Compound; Space group; Case; experiment; Functional; Remark; Result
Ag3CuI4 (silver copper iodide); P-43m; -; -; PET-MAD-S 1.6 (machine-learned potential); -; bulk elastic modulus 31 GPa
ε-tantalum nitride; P-62m; (10-10) face, thickness t = 12.0 Å; TaN (phase not stated): work function 4.3 eV (film, approximate, gate metal); AM05; -; work function φ 3.86 eV
MgSnBi2 intermetallic; R3m; neutral Cu at an interstitial site (Cu_i), relative to the pure elements, supercell of 28 atoms; -; DFT (PBE); -; energy of formation 0.35 eV
Li3SbSe3; R-3; -; -; PET-OMat-S (machine-learned potential); -; bulk elastic modulus 24 GPa
InAl2AsBi2; Cm; (010) surface, 8.9 Å film; -; r2SCAN meta-GGA; -; electron affinity χ 3.71 eV
Li2PdH4; I4/mmm; (101) surface, 3.7 Å film; -; SCAN; -; calculated band gap Eg 2.92 eV
rock-salt rubidium fluoride; Fm-3m; (001) face, thickness t = 14.4 Å; -; DFT (PBE); -; surface energy per unit area 0.15 J m-2
Li2AgIn intermetallic; F-43m; neutral In-on-Ag antisite defect (InAg), relative to the pure elements, supercell of 32 atoms; -; WC; doubtful: it includes the strain energy of another functional's geometry; energy of formation -0.15 eV
CuInS2 (copper indium sulfide); P63/mmc; (11-20) face, thickness t = 5.9 Å; CuInS2 (chalcopyrite, I-42d): electron affinity 4.04 eV; DFT (PBE); -; electron affinity χ 4.48 eV
beta-Y2Si2O7; C2/m; In substituting for Y, 1 in 8; -; MACE-MPA-0 (machine-learned potential); -; ΔE_sub 5.50 eV
ZrS2 (zirconium disulfide); Pnma; -; ZrS2 (P-3m1): formation enthalpy -135.3 kcal/mol (298 K); DFT (PBEsol); -; formation energy from the elements -1.55 eV atom⁻¹
BiVP2Br2; Pm; sheet, 1 layer; -; DFT-LDA; doubtful: it includes the strain energy of another functional's geometry; formation energy from the elements -0.25 eV atom⁻¹
Sb2Te3 (antimony telluride); -; P-for-Te substitution (PTe) (3-fold site) in a sheet, doped with 16.7% phosphorus; -; r2SCAN meta-GGA; doubtful; work function φ 5.13 eV
Ga3Al2As3Sb2; R3m; (11-20) face, thickness t = 8.3 Å; -; DFT (PBEsol); -; calculated minimum direct band gap 1.136 eV
MgZnO2; Cm; neutral Zn vacancy (site 2 of 3), 36-atom cell, from the pure elements; -; DFT (PBEsol); doubtful: it includes the strain energy of another functional's geometry; energy of formation 5.84 eV
ScTaO4 (scandium tantalate); Pc; -; -; DFT-LDA; -; "lattice parameter along the a axis 4.953 angstrom; unit cell dimension b 5.031 angstrom; lattice parameter c 5.080 angstrom; lattice parameter β (conventional cell) 99.29 °"
WNb2 intermetallic; P-3m1; biaxial ε∥ = +1% in (0001) ∥ {111}_cubic; -; DFT (PBE); -; "lattice parameter along the a axis 4.647 angstrom; lattice parameter c 2.790 angstrom"
ScGaAl2P4 (scandium gallium aluminum phosphide); P4/mmm; neutral Ga vacancy (VGa), (001)-oriented, in-plane biaxial strain of +3%, supercell size 32 atoms; -; r2SCAN meta-GGA; -; near-Fermi-level density of states (DOS, window half-width ≈ 0.4 eV) 0.335 states/eV per atom
AgSb (silver antimonide); P4/mmm; -; -; r2SCAN meta-GGA; -; near-Fermi-level density of states (DOS, window half-width ≈ 0.4 eV) 0.390 states/eV per atom
WMoSe4 (tungsten molybdenum selenide); -; Sb-for-Se substitution (SbSe) (next to 2 Mo and 1 W) in a sheet, 1/24 substitution; -; GFN1-xTB (tight binding); -; "calculated width of the largest electronic gap close to EF 1.057 eV; calculated electronic gap between occupied and empty levels 0.000 eV"
HfZrS4 (hafnium zirconium sulfide); P2/m; 2D sheet, 1 layer thick; -; GLLB-SC; -; hole effective mass (harmonic mean over directions) 0.305 mₑ
2H-molybdenum disulfide; P63/mmc; Re-for-Mo substitution (ReMo), 1/8 substitution; -; HSEsol; -; "calculated width of the largest electronic gap close to EF 0.641 eV; calculated electronic gap between occupied and empty levels 0.000 eV; maximum local spin moment 0.337 μB"
HfO2 (hafnium oxide); Pbca; -; HfO2 (P21/c): band gap 5.9 eV; HSE06@PBE; -; calculated band gap Eg 5.87 eV
FeOCl (iron oxychloride); P2/c; Mn-for-Fe substitution (MnFe), 1/12 substitution; undoped FeOCl (Pmmn): band gap 1.9 eV; r2SCAN meta-GGA; -; "calculated width of the largest electronic gap close to EF 0.898 eV; calculated electronic gap between occupied and empty levels 0.000 eV"